DFT results

| Crystal | Space group | System | Functional | Remark | Result | expt. |
|---|---|---|---|---|---|---|
| Co3PdNi2 | P4/mmm | (110) surface, 3.5 Å film | PET-OMat-S (machine-learned potential) | - | surface formation energy 2.07 J/m² | - |
| SnCdPb₂Se₄ | R3m, no. 160 | (112̄0)-oriented surface, 8.4 Å thick film | DFT-LDA | doubtful: it includes the strain energy of another functional's geometry | surface formation energy 0.40 J/m² | - |
| GaCrB₂O₆ | R3̄, no. 148 | substitutional Zn impurity at the B site, 1 out of 8 | GGA-PBEsol | - | calculated largest energy gap near the Fermi level 1.642 eV; calculated gap between the highest occupied and lowest unoccupied levels 0.000 eV | - |
| L12 CrPt3 | Pm-3m | Co substituting for Cr, 1 in 8 | SevenNet-l3i5 (machine-learned potential) | - | substitutional energy 0.62 eV | - |
| MgCdSi2P4 | I-4 | Bi substituting for Cd, 1 in 4 | PET-OMat-S (machine-learned potential) | - | substitutional energy 1.87 eV | - |
| TaN | P-62m | - | GGA-PBEsol | - | average DOS within approximately ±0.4 eV of the Fermi level 0.116 states/eV per atom | - |
| Ni₃CoFe₂ | Cmmm, no. 65 | (100)-oriented surface, 3.5 Å thick film | GGA-PBEsol | - | net magnetization 1.60 μ_B/atom | - |
| GaTi₂C | R3̄m, no. 166 | (112̄0)-oriented surface, 7.6 Å thick film | r²SCAN | - | surface formation energy 2.55 J/m² | - |
| SiN₂ | Pa3̄, no. 205 | - | HSE | - | cell length a 4.421 Å | a = 4.437 Å |
| Pd₂Rh₉Ir₃Cr₂ | Fmm2, no. 42 | - | GGA-PBEsol | - | average DOS within approximately ±0.4 eV of the Fermi level 1.115 states/eV per atom; spin polarisation of the electronic states near the Fermi level 8.49 %; maximum local spin moment 0.856 μ_B; excess enthalpy over a mechanical mixture of P4/mmm CrRh₆Pd and P4/mmm CrIr₆Pd -8.981 meV/atom | - |
| TlKS₃ | Cc, no. 9 | - | GGA-PBEsol | - | cell length a 7.049 Å; b 10.10 Å; c-axis length 7.137 Å | - |
| Al₄RhIr₂Ca | R3̄m, no. 166 | - | GGA-PBEsol | - | lowest optical phonon frequency at Γ (imaginary shown as negative) 88.09 cm^-1 | - |